Computed values

Calculations on orthorhombic AsO2 (arsenic dioxide) (space group Pmna) with r2SCAN+D3(BJ) yield a mean atomic volume of 12.9 Å^3/atom. Experiment gives AsO2 (Pnma) a volume of 13.63 Å³/atom (diffraction).

Calculations on hexagonal Zr5BSn3 (space group P63/mcm) ([1-100] axis strained uniaxially by +1%) with r²SCAN yield a mean atomic volume of 20.6 Å^3/atom.

Calculations on cubic Sc4NO3 (space group Pm-3m) with LDA yield a mean atomic volume of 10.6 Å^3/atom.

With r2SCAN+D3(BJ), we obtain for rhombohedral Ag2ZrCl6 (space group R-3) a mean atomic volume of 24.2 Å^3/atom.

Calculations on V4Pd3Pt (space group Fmm2) with PBEsol yield a mean atomic volume of 13.7 Å^3/atom.

With PBEsol, we obtain for orthorhombic YO3 (space group Cmcm) a mean atomic volume of 11.2 Å^3/atom.

With PBEsol, we obtain for tetragonal Fe2Pd5Ni2Si (space group P4/mmm) a mean atomic volume of 13.1 Å^3/atom.

Calculations on tetragonal AgInGa5 (space group P4/mmm) with PBEsol yield a mean atomic volume of 19.6 Å^3/atom.

With PET-OMat-S (machine-learned potential), we obtain for cubic VPb (space group P213) a mean atomic volume of 20.2 Å^3/atom.

Calculations on hexagonal TaMoCN (space group P63mc) (P3m1 ordered phase, 25% dissimilar pairs) with r²SCAN yield a mean atomic volume of 10.7 Å^3/atom.

With vdW-DF3-opt1, we obtain for tetragonal K2InH5 (space group P4/mmm) a mean atomic volume of 17.0 Å^3/atom.

Calculations on cubic MgNi3O4 (space group Pm-3n) with CHGNet 0.3.0 (machine-learned potential) yield a mean atomic volume of 10.1 Å^3/atom.